* Cs2SiF6 [Fm-3m], antimony substituting for silicon, on 1 of 4 sublattice sites: N12-SX calculated largest gap near E_F 4.424 eV, calculated ε(lowest unoccupied) − ε(highest occupied) 1.643 eV, cell spin magnetic moment 1 μB, maximum local spin moment 0.407 μB
* GeSi4C4Sn [I-4], neutral silicon-on-tin antisite defect, 40-atom host supercell: r²SCAN calculated largest gap near E_F 1.276 eV, calculated ε(lowest unoccupied) − ε(highest occupied) 1.276 eV
* Sr4BiTe2Br [I4/mmm], selenium substituting for bromine, on 1 of 4 sublattice sites: HSE06 (remark: doubtful: the cells may be in different spin or electronic states, so their differences needn't come from the stated change) calculated largest gap near E_F 1.578 eV
* W2SnS4Se2 [P1]: DD-r2SCANH calculated largest gap near E_F 0.696 eV, calculated ε(lowest unoccupied) − ε(highest occupied) 0.696 eV
* HfPt2SSe5 [P3m1]: HSEsol calculated largest gap near E_F 0.481 eV, calculated ε(lowest unoccupied) − ε(highest occupied) 0.481 eV
* Sr2SnO4 [P42/ncm], sodium substituting for tin, on 1 of 4 sublattice sites: HISS calculated largest gap near E_F 2.008 eV, calculated ε(lowest unoccupied) − ε(highest occupied) 0.323 eV, cell spin magnetic moment 3 μB, maximum local spin moment 0.878 μB [measured: undoped Sr2SnO4 (Cmce): optical gap 4.6 eV (roughly, at an unstated temperature, by optical absorption)]
* CuZn2AlS4 [I-42m], lead substituting for aluminum, on 1 of 5 sublattice sites: LDA calculated largest gap near E_F 0.997 eV, calculated ε(lowest unoccupied) − ε(highest occupied) 0.000 eV
* SrNbNO2 [P4mm], barium substituting for strontium, on 1 of 8 sublattice sites: HSE06 calculated largest gap near E_F 3.200 eV, calculated ε(lowest unoccupied) − ε(highest occupied) 3.200 eV [measured: undoped SrNbNO2 (alloy, I4/mcm): band gap 1.9 eV (optical absorption edge)]
* wurtzite GaAs, tellurium substituting for gallium, on 1 of 18 sublattice sites: HSEsol (remark: doubtful) calculated largest gap near E_F 0.385 eV [measured: undoped GaAs (cubic, F-43m): band gap 1.42 eV (direct)]
* Ga2Te5 [I4/m], Lu substituting for Te (4-fold site), 1 in 20: PBEsol+D3 calculated largest gap near E_F 0.426 eV, calculated ε(lowest unoccupied) − ε(highest occupied) 0.000 eV [measured: Ga2Te5 (I4/m): smallest direct gap 1.36 eV (film, optical absorption corrected for scattering)]
* CaBi2ZrO6 [R3]: HSE06 calculated largest gap near E_F 4.418 eV, calculated ε(lowest unoccupied) − ε(highest occupied) 4.418 eV
* AlAsSe3 [C2/m]: HSE06+D3(BJ) calculated largest gap near E_F 1.522 eV, calculated ε(lowest unoccupied) − ε(highest occupied) 1.522 eV
* arsenopyrite-type IrN2, chromium substituting for iridium, on 1 of 16 sublattice sites: HSE06 (remark: doubtful: the moment doesn't fit the electron count, so bands are partly filled on this k-mesh) calculated largest gap near E_F 0.639 eV, calculated ε(lowest unoccupied) − ε(highest occupied) 0.000 eV, cell spin magnetic moment 2.5 μB, maximum local spin moment 2.722 μB
* Cs3ReO4 [Imm2]: r²SCAN (remark: doubtful) calculated largest gap near E_F 2.063 eV
* Sc2H2ClBr3 [P3m1]: HSE06+D3(BJ) calculated largest gap near E_F 3.695 eV, calculated ε(lowest unoccupied) − ε(highest occupied) 3.695 eV
* Mg2V2O7 [C2/m], fluorine substituting for oxygen (4-fold site), on 1 of 21 sublattice sites: MS1 (remark: doubtful) calculated largest gap near E_F 1.996 eV
* wurtzite InP [P63mc]: HSE06 calculated largest gap near E_F 1.515 eV, calculated ε(lowest unoccupied) − ε(highest occupied) 1.515 eV [measured: InP (P63mc): band gap 1.42 eV (nanostructure, 300 K, photoluminescence)]
* SrCu2O2 [I41/amd], boron substituting for copper, B doping level: 12.5%: DD-RSH-CAM calculated largest gap near E_F 2.914 eV, calculated ε(lowest unoccupied) − ε(highest occupied) 2.914 eV [measured: SrCu2O2 (I41/amd): band gap 3.2 eV (p-type)]
* SrBPO5 [P3121], neutral helium at an interstitial site, 24-atom host supercell: RS-DDH calculated largest gap near E_F 9.723 eV, calculated ε(lowest unoccupied) − ε(highest occupied) 9.723 eV
* elpasolite-type K2LiFeF6, chlorine substituting for fluorine, on 1 of 24 sublattice sites: HSE06 calculated largest gap near E_F 4.554 eV, calculated ε(lowest unoccupied) − ε(highest occupied) 4.554 eV, cell spin magnetic moment 20 μB, maximum local spin moment 4.259 μB
* Cu2ZnGeTe4 [I-42m]: N12-SX (remark: doubtful) calculated largest gap near E_F 0.476 eV, calculated ε(lowest unoccupied) − ε(highest occupied) 0.476 eV
* Mg3Cd4S4Se3 [P1]: GW (G₀W₀@r2SCAN) calculated largest gap near E_F 2.576 eV, calculated ε(lowest unoccupied) − ε(highest occupied) 2.576 eV
* Sc5In2AlN8 [P2/m], neutral scandium-on-indium antisite defect (site 2 of 2), 32-atom host supercell: r2SCAN+D3(BJ)-ATM calculated largest gap near E_F 1.337 eV, calculated ε(lowest unoccupied) − ε(highest occupied) 1.337 eV
* Pb5CdSe3Te3 [P1], neutral Pb vacancy (next to 5 Se and 1 Te), 24-atom cell: HISS+SOC calculated largest gap near E_F 0.519 eV, calculated ε(lowest unoccupied) − ε(highest occupied) 0.000 eV